DFT results

Task: estimate the HISS result for Ni3SnN (space group #221) (-3% (111) biaxial strain) (remark: doubtful: the k-mesh, or the interpolation on it, may be too coarse).
Answer: E(ε) − E(0) 0.649 meV per atom and average in-plane normal stress (+ tensile, − compressive) -3.558 GPa

Task: estimate the HSE06 result for VCo2Zn (space group #123) (remark: without LO-TO splitting).
Answer: maximum zone-center phonon frequency (no LO-TO splitting) 284 cm^-1

Task: estimate the PBEsol result for FrNa2TaO4 (space group I-42m).
Answer: volume per atom 18 Å^3/atom

Task: estimate the PET-OMAD-S (machine-learned potential) result for Zr2TiPt (space group #123).
Answer: lowest Γ-point phonon frequency excluding acoustic modes (imaginary reported as negative) 109.9 cm^-1

Q: What does SevenNet-l3i5+D3(BJ) (machine-learned potential) give for CdGa2SiO6 (space group #164)?
A: The elastic stiffness constant C44 is 15.31 GPa and the Poisson's ratio from the Hill-averaged bulk and shear moduli is 0.378.

Q: What does PBEsol give for TiIr3 (space group R-3m)?
A: The volume per atom is 14 Å^3/atom.
Experimentally, TiIr3 (Pm-3m) has a volume of 14.21 Å³/atom (diffraction).

Task: estimate the HISS result for Al2In2PAsSb2 (space group #8) (uniaxial strain ε = -1.5% along [100]).
Answer: volume per atom 27 Å^3/atom

Task: estimate the HSE06 result for trigonal BaSi2 (space group #164) (+1.5% (10-10) biaxial strain).
Answer: calculated VBM–CBM gap 0.0 eV
When unstrained BaSi2 (Pnma) is measured, the band gap is 1.3 eV.

Q: What does r2SCAN give for Ti2Rh (space group Fd-3m)?
A: The calculated density is 7.283 g/cm^3, the average nearest-neighbor distance ⟨dNN⟩ is 2.665 angstrom, the lattice parameter along the a axis is 7.129 angstrom and the average distance from the Ti site to its 6 nearest neighbors is 2.520 angstrom.
In experiments on Ti2Rh (phase not stated), the density is 6.76 g/cm³.

Q: What does r2SCAN give for TaTiZnGa (space group #119) (in the unit cell of ZrTiZnGa)?
A: The electron-phonon resistivity at 300 K is 30 micro-ohm cm.

Task: estimate the r2SCAN result for BaRhO6I (space group P312).
Answer: ε(0) 10

Q: What does PBEsol give for HfPtRhIn (space group #216)?
A: The enthalpy of formation is -0.8 eV/atom.

Task: estimate the OFR2 result for Mo4WRu (space group P4/mmm) (on the lattice of Ta4WRu).
Answer: density of electronic states g(E) within roughly 0.2 eV on either side of the Fermi level 1.037 states/eV per atom

Task: estimate the SCAN result for HfTaAg (space group P4/nmm).
Answer: volume per atom 18 Å^3/atom

Q: What does mBEEF give for MnFe2 (space group Cmcm) (+1.2% biaxial strain in the (100) plane)?
A: The density of electronic states g(E) within roughly 0.2 eV on either side of the Fermi level is 1.190 states/eV per atom.

Q: What does rev-vdW-DF2 give for HfWB2 (space group #38)?
A: The density of electronic states g(E) within roughly 0.2 eV on either side of the Fermi level is 0.172 states/eV per atom and the avg. Fermi velocity vF is 5.014 10⁵ m/s.

Q: What does HSE06 give for WRu3Al2 (space group #123) (-1% (100) biaxial strain)?
A: The calculated VBM–CBM gap is 0.0 eV.

Task: estimate the AM05 result for Mn2GaSi (space group P4/mmm).
Answer: density of electronic states g(E) within roughly 0.2 eV on either side of the Fermi level 0.672 states/eV per atom, avg. Fermi velocity vF 3.568 10⁵ m/s, spin polarization near the Fermi level -48.87 % and largest on-site spin moment 1.920 μB

Q: What does vdW-DF2 give for BaY2Ag3 (space group P4/mmm)?
A: The density of electronic states g(E) within roughly 0.2 eV on either side of the Fermi level is 0.839 states/eV per atom.

Task: estimate the rev-vdW-DF2 result for Rb2BaSnI6 (space group #146).
Answer: volume per atom 51 Å^3/atom

Task: estimate the r2SCAN+rVV10 result for Bi2S3 (space group #12) (remark: without LO-TO splitting).
Answer: maximum zone-center phonon frequency (no LO-TO splitting) 269 cm^-1

Task: estimate the LDA result for Ag3Al2GaSe6 (space group C2).
Answer: volume per atom 23 Å^3/atom

Task: estimate the r2SCAN result for TlInPbBr2I2 (space group #8).
Answer: electron effective mass m* 0.54 m₀

Q: What does GW (G₀W₀@r2SCAN) give for B2NAs (space group #115) (under an applied pressure of 2.5 GPa)?
A: The calculated minimum direct band gap is 0.836 eV.

Task: estimate the PET-OMAD-S (machine-learned potential) result for Ga4NP3 (space group #160) (remark: without LO-TO splitting).
Answer: maximum zone-center phonon frequency (no LO-TO splitting) 568 cm^-1

Task: estimate the WC result for ZnMoF6 (space group #148).
Answer: largest on-site spin moment 1.067 μB

Q: What does HSE12s give for SrPdSn2Si (space group #107)?
A: The calculated VBM–CBM gap is 0.0 eV.

Task: estimate the PBEsol result for NiIr3 (space group #221).
Answer: avg. Fermi velocity vF 3.204 10⁵ m/s, spin polarization near the Fermi level 0.39 %, isotropic shear modulus μ (Hill approximation) 172.0 GPa, E_VRH 441.1 GPa, elastic stiffness constant C11 515.9 GPa and elastic stiffness constant C12 248.8 GPa

Task: estimate the HSE06 result for KSeO2H (space group #11) (in the unit cell of KSeO2F).
Answer: calculated minimum direct band gap 4.142 eV

Q: What does PBEsol give for epsilon-Mn4N (under an applied pressure of 6 GPa)?
A: The net spin moment is 0.3 μ_B/atom.
When Mn4N (Pm-3m) at ambient pressure is measured, the saturation moment per atom is 0.2 μB.

Q: What does PET-MAD-S 1.6 (machine-learned potential) give for Ca2LaGaN (space group #123)?
A: The isotropic shear modulus μ (Hill approximation) is 36.88 GPa, the E_VRH is 91.95 GPa, the elastic stiffness constant C11 is 99.44 GPa, the elastic stiffness constant C12 is 36.28 GPa, the elastic stiffness constant C13 is 37.50 GPa and the elastic stiffness constant C33 is 126.5 GPa.

Q: What does HSE06 give for Ge5Si (space group P3m1) (-0.8% uniaxial strain along [0001])?
A: The calculated minimum direct band gap is 1.058 eV.